Calculated properties

CaAuZn3 in I4mm, tetragonal / HSE12s / volume 20 A^3/atom
Ti6O in P-31m, trigonal, +1% biaxial strain in the (11-20) plane / r2SCAN / volume 15 A^3/atom [lab value: unstrained Ti6O (P-31m): volume 15.43 Å³/atom (diffraction)]
HfPtSi in Pnma, orthorhombic / PET-OMAD-S (machine-learned potential) / volume 16 A^3/atom [lab value: volume 15.91 Å³/atom (diffraction)]
Cd2PbSe2S2 in Fmm2, orthorhombic / r2SCAN / volume 29 A^3/atom
AgSnGaF6 in P312, trigonal / LDA / volume 14 A^3/atom
CdHg3O4 in Pm, monoclinic, +1% biaxial strain in the (010) plane / rVV10 / volume 16 A^3/atom
MgY3O in Pm-3m / N12 / volume 22 A^3/atom
YNi4Ge in Cmmm, orthorhombic / HSEsol / volume 13 A^3/atom
Ba2Au2Zn in Immm, orthorhombic / r2SCAN / volume 30 A^3/atom
Ge5SSe4 in C2/m, monoclinic / LDA / volume 21 A^3/atom
LiYS2 in R3m, rhombohedral / PET-OMat-S (machine-learned potential) / volume 21 A^3/atom
SnVS3Se in P3m1, trigonal / rVV10 / volume 22 A^3/atom
LiAgO2 in C2/c, monoclinic / r2SCAN+D4 / volume 11 A^3/atom
WPd4 in I4/m, tetragonal / HISS / volume 15 A^3/atom
MgCdTe2 in Pmc21, orthorhombic / LDA / volume 33 A^3/atom
HfZrTiS2Se4 in Cm / r2SCAN+D3(BJ) / volume 23 A^3/atom
PbCO2Cl in C2/m, monoclinic, +2% biaxial strain in the (010) plane / MACE-MPA-0 (machine-learned potential) / volume 18 A^3/atom
PbMg3SeTe3 in Pmm2, orthorhombic / r2SCAN / volume 35 A^3/atom
ZrNb2Pt in P42/mmc, tetragonal / r2SCAN / volume 18 A^3/atom
Cd3Zn5S5Se3 in P3m1, trigonal / PBEsol / volume 22 A^3/atom
RbKPdBr3Cl in Pm, monoclinic / PET-MAD-S 1.6 (machine-learned potential) / volume 34 A^3/atom
V2Ru in P-3m1, trigonal / PBEsol / volume 13 A^3/atom
AgCoP in F-43m / MACE-MPA-0 (machine-learned potential) / volume 15 A^3/atom
RbAu3Si in R3m / LDA / volume 22 A^3/atom